H2TaNbO6 (space group R3) | MACE-MPA-0 (machine-learned potential) | lowest optical phonon at the zone centre (negative if imaginary) -1339 cm⁻¹
LaYAl<sub>2</sub>S<sub>6</sub> (space group R32), -1.2% biaxial strain in the (0001) plane | PBEsol | strain normal to the (0001) plane 1.177 %
MnBr2 (space group R-3m) | LDA (remark: not the ground state) | elastic constant C44 6.70 GPa | largest spin moment on one atom 4.551 μB | Poisson's ratio (Hill average) 0.303; vs expt.: MnBr2 (CdI2 type, P-3m1): ordered moment = 5 μB (for Mn)
SnGe<sub>3</sub>Si<sub>2</sub>N<sub>8</sub> (space group Pm), +2.4% uniaxial strain along [100], other dimensions held | PBE+D3(BJ) | theoretical band gap 2.04 eV
ordered Mg<sub>0.5</sub>Zn<sub>0.5</sub>O (space group Pmn2<sub>1</sub>) | PBE | lattice constant a 3.300 Å | lattice constant b 5.669 Å | lattice constant c 5.241 Å | density 4.122 g/cm³ | mean distance to the nearest neighbour 1.990 Å | shortest distance from Zn to another atom 1.998 Å
Nb<sub>4</sub>ZrCN<sub>4</sub> (space group R3m), at 7.5 GPa | r2SCAN | volume 10.8 Å³/atom
Fe<sub>2</sub>N (diiron nitride) (space group P-31m) | PBEsol | volume 9.1 Å³/atom; vs expt.: volume = 9.75 Å³/atom (diffraction)
Zr<sub>2</sub>CN (space group C2/m) | PBE | density of states within about 0.2 eV of the Fermi level 0.262 states/eV per atom
Cd<sub>2</sub>ZnS<sub>2</sub>Se (space group Cm) | HSE06@PBE | theoretical smallest direct gap 2.015 eV
ZnAu2Sb2 (space group I4/mmm) | PBE | density 9.946 g/cm³ | mean distance to the nearest neighbour 2.929 Å | lattice constant a 3.939 Å | lattice constant c 15.13 Å | mean distance from the Zn site to its 16 nearest neighbours 3.661 Å
PbH<sub>4</sub> (space group Cmcm) | LDA | volume 10.7 Å³/atom
Cu<sub>3</sub>CoNi<sub>2</sub>P<sub>3</sub> (space group Amm2), -0.5% biaxial strain in the (010) plane | PET-MAD-S 1.6 (machine-learned potential) | energy relative to the unstrained cell 0.376 meV/atom | mean in-plane stress, positive in tension -1.073 GPa